Calculated properties

rhombohedral GaAlO3 [R3c], (0001) in-plane biaxial strain of -0.5% by LDA → volume 8.8 Å³/atom
rhombohedral Bi2RuLaO6 [R3] by PBEsol → calculated band gap 0.00 eV
monoclinic ordered Sn0.25Si0.75 [P2_1/m] by GFN1-xTB (tight binding) → volume 24.0 Å³/atom
YSc2N3 [Immm] by rev-vdW-DF2 (remark: without LO-TO splitting) → highest zone-center phonon frequency 544 cm-1
trigonal Fe2PdNi [P3m1] by PBEsol → net magnetic moment 1.56 μB/atom
rhombohedral ordered Sn0.125Ge0.75Si0.125 [R3m] by PBEsol → volume 23.9 Å³/atom
trigonal GaAl5P3As3 [P3m1], P = 1 GPa by WC → calculated band gap 1.21 eV
Pt2SSe3 [Pm] by optB88-vdW (remark: doubtful: it relaxed to a cell whose proportions differ from the given one's by over 8%) → density of states within about 0.4 eV of the Fermi level 0.181 states/eV per atom
tetragonal Pb2NbZrO6 [P4/mmm] by PBE → formation energy -2.22 eV/atom
rhombohedral ordered Hf0.5Ti0.5O2 [R-3m] by PBEsol → volume 9.8 Å³/atom
rhombohedral BiRuO3 [R3c], [0001] axis strained by -4.5%, remaining dimensions unchanged by PBEsol → mean distance to the nearest neighbour 2.078 Å, shortest distance from O to its first shell of neighbours 2.014 Å, longest distance from O to its first shell of neighbours 2.036 Å
orthorhombic Na2NiO2 [Immm], uniaxially strained by +2% along [100] by PET-MAD-S 1.6 (machine-learned potential) → energy relative to the unstrained cell 3.542 meV/atom, uniaxial stress, positive in tension 4.681 GPa
GaAlAsSb [R3m], +2.25% shear strain between [0001] and [1-100] by PET-OMat-S+D3(BJ) (machine-learned potential) (remark: without LO-TO splitting) → highest zone-center phonon frequency 362 cm-1
rhombohedral Cs4InNbBr12 [R-3m] by PBEsol → calculated band gap 0.49 eV
trigonal Ge2As2Te5 [P-3m1], (0001) in-plane biaxial strain of +1.5% by HSE06@PBE (remark: doubtful: the step to a band edge, which was taken from another method's bands, may not hold here) → calculated band gap 0.46 eV
trigonal ordered Hg0.25Zn0.75Se0.5Te0.5 [P3m1] by PBEsol+D3(BJ) → lowest optical phonon at the zone centre (negative if imaginary) 11.03 cm⁻¹
perovskite yttrium chromite, (100) in-plane biaxial strain of +1% by PBE (remark: not the ground state) → hole mass (harmonic mean over directions) 2.389 m_e, largest spin moment on one atom 2.765 μB, energy relative to the unstrained cell 1.832 meV/atom, mean in-plane stress, positive in tension 2.784 GPa; vs measured: unstrained YCrO3 (orthorhombic perovskite, Pnma): ordered moment = 3 μB (for Cr, neutron diffraction)
orthorhombic ZrTiNbN3 [Imm2], (001) in-plane biaxial strain of -0.8% by MACE-MPA-0 (machine-learned potential) → volume 10.9 Å³/atom
monoclinic ordered In0.5Ga1.5O3 [Cm] by HSE06@PBE → calculated smallest direct gap 3.500 eV; vs measured: In0.5Ga1.5O3 (alloy, monoclinic beta-Ga2O3 type (dominant), C2/m): band gap = 4.55 eV (film)
Zn6SSe3Te2 [P3m1] by PBE → bulk modulus 52 GPa
monoclinic SnSi5 [P2_1/m], (001) in-plane biaxial strain of -1% by LDA → volume 21.6 Å³/atom
rhombohedral zinc germanium nitride [R3m] by r2SCAN → elastic constant C44 72.97 GPa, Poisson's ratio (Hill average) 0.283, longitudinal speed of sound in a polycrystal 6.840 km/s, transverse speed of sound in a polycrystal 3.760 km/s, elastic Debye temperature 552.3 K
orthorhombic TiMo3S4Se4 [Pmm2], (010)-plane biaxial strain: +3%, cell clamped out of plane by r²SCAN+rVV10 → energy relative to the unstrained cell 23.91 meV/atom, mean in-plane stress, positive in tension 6.377 GPa
VTaO4 [Cmc21] by PBEsol → density 7.177 g/cm³, mean distance to the nearest neighbour 1.937 Å, lattice constant a 3.516 Å, lattice constant b 15.97 Å, lattice constant c 4.876 Å, mean distance from the V site to its 7 nearest neighbours 2.121 Å
Ti3TaNb2C6 [P-6m2] by PBEsol → volume 11.4 Å³/atom
CoCu [Cmmm], at 5 GPa by PBEsol → longest distance from Cu to its first shell of neighbours 2.874 Å, change in volume -2.346 %
lead(II) iodide, 2D sheet by PBE → formation energy -0.87 eV/atom
trigonal sulfur [P3_121] by PET-OMat-S (machine-learned potential) → volume 34.3 Å³/atom; vs measured: S (Fddd): volume = 25.76 Å³/atom (298 K, diffraction)
monoclinic ordered Rb0.5K0.5Au3S2 [Cm] by PBEsol (remark: doubtful: it includes the strain energy of another functional's geometry) → formation energy -0.24 eV/atom
tetragonal Zr2N2O [I4/mmm], P = 4.5 GPa by PBEsol → volume 17.1 Å³/atom
trigonal CoZnO2 [P3m1], ferromagnetic (0001) planes stacked antiferromagnetically by PBE → volume 12.3 Å³/atom
cobalt aluminate spinel, uniaxially strained by -3.6% along [110] by PET-OMat-S (machine-learned potential) → energy relative to the unstrained cell 9.972 meV/atom, uniaxial stress, positive in tension -9.613 GPa